DFT results

Mn₃PtN (P4̄m2) by DFT (r2SCAN) => volume 12.5 Å³ per atom [experimental value: Mn3PtN (Pm-3m): volume = 12.53 Å³/atom (diffraction)]
Al₂PSb (R3m) by MS-PBEl => volume 25.2 Å³ per atom
cinnabar-type mercuric oxide by DD-RSH-CAM => calculated band gap 2.60 eV [experimental value: HgO (Pnma): band gap = 2.19 eV (photoconductivity)]
Ni3In2Sb (P6/mmm) by hybrid DFT (HSE06) (remark: doubtful: it includes the strain energy of another functional's geometry) => formation energy -0.21 eV per atom
Li2PbGeCl6 (R3) by hybrid DFT (HSE06) => lowest optical phonon at the zone centre (negative if imaginary) 47.44 cm⁻¹
Ba₃Ti₂S₆ (I4/mmm), (001) biaxial strain, ε = -0.5% by MACE-MPA-0 (machine-learned potential) => energy relative to the unstrained cell 0.411 meV/atom, mean in-plane stress, positive in tension -0.509 GPa
HfZrZn₂ (P4/mmm) by DFT-PBEsol => density 9.468 g/cm³, mean distance to the nearest neighbour 2.824 Å, lattice constant a 3.273 Å, lattice constant c 6.556 Å, mean distance from the Zn site to its 12 nearest neighbours 2.975 Å
InAl₂AsP₂ (P3m1) by MS1 => calculated band gap 1.80 eV
NiZnGa (Pmmm) by DFT (r2SCAN) => calculated band gap 0.00 eV
ZrPt₂Ag (I4/mmm) by PET-OMat-S (machine-learned potential) => bulk modulus 179 GPa
BaAl2Ge2O8 (P-3) by DFT-PBEsol => volume 15.6 Å³ per atom [experimental value: BaAl2Ge2O8 (C2/c): volume = 15.11 Å³/atom (diffraction)]
Cd₄ZnGa (P4/mmm) by TM => formation energy 0.06 eV per atom
MgZn₅Te₆ (Pmm2) by DFT-PBEsol => hole mass (harmonic mean over directions) 0.212 m_e, shear modulus (Hill average) 21.02 GPa, Young's modulus (Hill average) 54.96 GPa, Poisson's ratio (Hill average) 0.307, longitudinal speed of sound in a polycrystal 3.749 km/s
LuCoC₂ (Amm2), [001]–[010] shear strain: +2.25% by r2SCAN+SOC => density of states within about 0.2 eV of the Fermi level 0.360 states/eV per atom, energy relative to the unstrained cell 2.672 meV/atom, shear stress 3.393 GPa
Li₂Be₂PBi (P4mm) by hybrid DFT (HSE06) (remark: without LO-TO splitting) => highest zone-center phonon frequency 539 cm⁻¹
Ba₂SrH₃O₃Br₃ (R3), uniaxially strained by +2% along [112̄0] by hybrid DFT (HSE06) => calculated smallest direct gap 5.467 eV
Ba₂SrCaS₄ (Cmmm) by DFT (r2SCAN) => mean distance from Ba to its 6 nearest neighbours 3.094 Å
K₂HfWO₆ (Fm3̄m) by TPSSh => volume 13.0 Å³ per atom
TiCu₇ (Fm3̄m), keeping the TiIr₇ lattice by r2SCAN+rVV10 (remark: doubtful) => largest spin moment on one atom 1.157 μB
Mg2AgGaTe4 (I-42m) by r2SCAN+SOC => mean electron effective mass 0.16 electron masses
C₅P₄ (R3c) by B3LYP => calculated smallest direct gap 3.937 eV
Sc3AuIn2Al3 (P-62m) by HSE12 => calculated band gap 0.00 eV
YCu₂GeAs (I4mm), keeping the YRu₂GeAs lattice by SG4 (remark: doubtful) => density of states within about 0.2 eV of the Fermi level 0.436 states/eV per atom
Cu2SnS3 (Imm2) by PBEsol+D3(BJ) => density of states within about 0.2 eV of the Fermi level 0.064 states/eV per atom